Benchmark for BaNiO2 (Cmcm)

### Volume
| source | value | notes |
|---|---|---|
| r2SCAN+U+rVV10 | 15.45 Å³/atom | calculated |
| TPSSh | 15.65 Å³/atom | calculated |
| PET-MAD-S 1.6 (machine-learned potential) | 15.62 Å³/atom | calculated |
| MACE-MPA-0 (machine-learned potential) | 16.64 Å³/atom | calculated |
| DFT (PBE) | 16.09 Å³/atom | calculated |
| PET-OMat-S (machine-learned potential) | 16.3 Å³/atom | calculated |
| PBE+U | 16.18 Å³/atom | calculated |
| DFT-LDA | 14.77 Å³/atom | calculated |
| r2SCAN+U | 15.7 Å³/atom | calculated |
| DFT (PBEsol) | 15.26 Å³/atom | calculated |
| r2SCAN meta-GGA | 15.68 Å³/atom | calculated |
| HSE06 hybrid DFT | 15.73 Å³/atom | calculated |
| r2SCAN+rVV10 | 15.43 Å³/atom | calculated |
| measured | 15.66 Å³/atom | diffraction |
| measured | 15.58 Å³/atom | diffraction |